Calculated properties

Formula; Symmetry; Theory; Result; experimental value
CrWF6; R-3; r²SCAN; net moment 0.75 μB per atom; -
MgSnN2; R-3m; HSE06; calculated band gap 3.09 eV; MgSnN2 (alloy, Fm-3m): band gap 2.3 eV